DFT results

tellurium [Pm-3m, cubic], (111) facet, 14.5 Å thick / DFT (r2SCAN) (remark: doubtful: it includes the strain energy of another functional's geometry) / γ_surf 0.3 J m-2
TiSnS2Se2 [Pm], sheet, 1 layer / PBE+D3(BJ) (remark: doubtful) / work function 5.9 eV
α-lithium aluminium oxide, neutral lithium vacancy (VLi), 28-atom supercell, referenced to the pure elements / DFT (PBEsol) / E_form 5.0 eV
ThCu2Ge2, (100)-oriented film, film thickness ~8 Å, plane indexed on the ordered lattice, Ag replacing the outermost Cu atoms / r2SCAN+SOC / work function 4.4 eV
Sc2AlN3 [C2/m], (001) surface, 5.9 Å film / DFT (r2SCAN) / ⟨dNN⟩ 1.952 angstrom / film thickness (nucleus to nucleus) 4.674 angstrom / shortest interatomic distance d_min 1.896 angstrom
Sc3AlN4 [P21/m], (010) surface, 4.6 Å film / DFT (PBEsol) / γ_surf 2.9 J m-2
YSc4N5 [C2/m, monoclinic], (100) facet, 4.7 Å thick / DFT (PBE) / ⟨dNN⟩ 2.035 angstrom / film thickness (nucleus to nucleus) 3.270 angstrom / shortest interatomic distance d_min 1.992 angstrom
TiNbGe2Si2 [C2, monoclinic] / MACE-MPA-0 (machine-learned potential) / cell volume per atom 15 Å^3/atom
TiCu [P4/mmm], (110) surface, 9.3 Å film / DFT (PBE) / electronic DOS in a window of about ±0.2 eV centered on the Fermi energy 1.403 states/eV per atom
V4MoWO16 [C2] / DFT (r2SCAN) / average distance from W to its 5 nearest neighbors 1.861 angstrom / average distance from Mo to its 5 nearest neighbors 1.849 angstrom
ZrTi2N3 [C2/m, monoclinic] / DFT (LDA) (remark: doubtful: it includes the strain energy of another functional's geometry) / formation energy per atom -2.2 eV per atom
CdHg2SeTe2 [P3m1, trigonal], neutral interstitial mercury (Hg_i), 24-atom supercell, referenced to the pure elements / DFT (PBE) (remark: doubtful: it includes the strain energy of another functional's geometry) / E_form 1.8 eV
zinc-blende gallium monoarsenide / MACE-MPA-0 (machine-learned potential) / Voigt–Reuss–Hill shear modulus 33.21 GPa / E_Hill 85.06 GPa / single-crystal elastic constant C11 92.00 GPa / single-crystal elastic constant C12 50.91 GPa / single-crystal elastic constant C44 45.83 GPa / νH 0.281; vs measured: shear modulus 46.6 GPa, Young's modulus 119 GPa (single crystal), C11 118.8 GPa (single crystal, 293 K, ultrasonic), C12 53.2 GPa, C44 59.44 GPa (single crystal, 300 K), Poisson's ratio 0.24
MgOsO3 [R-3c, rhombohedral] / DFT (r2SCAN) / electronic DOS in a window of about ±0.4 eV centered on the Fermi energy 0.567 states/eV per atom
ScBiGa2O6 [R3, rhombohedral] / MACE-MPA-0 (machine-learned potential) / single-crystal elastic constant C44 51.83 GPa / highest Γ-point phonon frequency of the simulation cell 617.9 cm⁻¹ / νH 0.312 / polycrystalline longitudinal elastic wave velocity vl 5.513 km/s / aggregate shear-wave velocity VS 2.881 km/s / elastic-constant Debye temperature TD 421.0 K
ordered Sn0.5Si0.5O2 [P-42_1m, tetragonal] / PBE+D3(BJ) (remark: doubtful: it includes the strain energy of another functional's geometry) / formation energy per atom -2.1 eV per atom